With GW (G0W0 from PBE), we obtain for 3R-copper(I) aluminate a calculated smallest direct gap of 3.517 eV.
Calculations on double perovskite dicesium sodium yttrium hexachloride with GW (G0W0 from PBE) yield a calculated smallest direct gap of 8.003 eV.
Calculations on ordered Mg₀.₅Cd₀.₅S (R3m, rhombohedral) (+3% biaxial strain in the (10-10) plane) with HSE06@PBE yield a calculated smallest direct gap of 2.625 eV.
With r²SCAN, we obtain for a two-dimensional (2D) nanosheet of HfSeTe (+4.8% biaxial strain in its plane) a calculated smallest direct gap of 1.246 eV.
Calculations on Ba₂LaSbO₆ (R3̄, rhombohedral) (-2% biaxial strain in the (0001) plane) with GGA-PBE yield a calculated smallest direct gap of 4.020 eV.
Calculations on Mg₂SnGeN₄ (Pc, monoclinic) (-1% biaxial strain in the (001) plane) with HSE06@PBE yield a calculated smallest direct gap of 3.043 eV.
With PBE+D3(BJ), we obtain for CuAlCl4 (P2/m) (-1.2% uniaxial strain along [100]) a calculated smallest direct gap of 1.877 eV. Experiment gives unstrained CuAlCl4 (P-42c) an optical gap of 4.39 eV (powder, diffuse reflectance).
With HSE, we obtain for In₃GaAl₄O₁₂ (R3, rhombohedral) (at 5 GPa) a calculated smallest direct gap of 4.617 eV.
Calculations on ordered Cd₀.₈Hg₀.₂Te (I4̄, tetragonal) (+2% biaxial strain in the (001) plane) with HSE06@PBE yield a calculated smallest direct gap of 0.989 eV. As measured, unstrained Cd0.8Hg0.2Te (alloy, F-43m) has a band gap of 1.05 eV (300 K, optical transmission).
With PBE0, we obtain for In₂GaAlO₆ (R3, rhombohedral) a calculated smallest direct gap of 4.287 eV.
With PW91, we obtain for a two-dimensional (2D) nanosheet of ordered TiSe₁.₅S₀.₅ (+1.5% biaxial strain in its plane) a calculated smallest direct gap of 0.697 eV.
Calculations on ordered Ge₀.₅Si₀.₅O₂ (P2₁, monoclinic) (-3% uniaxial strain along [100]) with HSE06@PBE yield a calculated smallest direct gap of 6.116 eV.
Calculations on AlInP2 (P3m1) (on the lattice of AlInAs2) with GGA-PBE (remark: doubtful: the gap is so narrow that the bands may be crossed or inverted) yield a calculated smallest direct gap of 0.634 eV. In the lab, Al0.5In0.5P (alloy, F-43m) shows a smallest direct gap of 2.61 eV (film, 6e+17 carriers per cm³, p-type cladding layer in laser structure, photoreflectance).
With GGA-PBEsol, we obtain for Sc₂GaAlO₆ (R3, rhombohedral) a calculated smallest direct gap of 4.598 eV.
Calculations on a two-dimensional (2D) nanosheet of InSbSTe₂ (on the lattice of BiSbSTe2) with HSE03 yield a calculated smallest direct gap of 1.294 eV.
With optB88-vdW, we obtain for PtS (P42/mmc) (+2% biaxial strain in the (001) plane) a calculated smallest direct gap of 0.180 eV. In the lab, unstrained PtS (tetragonal, B17, P42/mmc) shows an optical gap of 0.8 eV (polycrystal).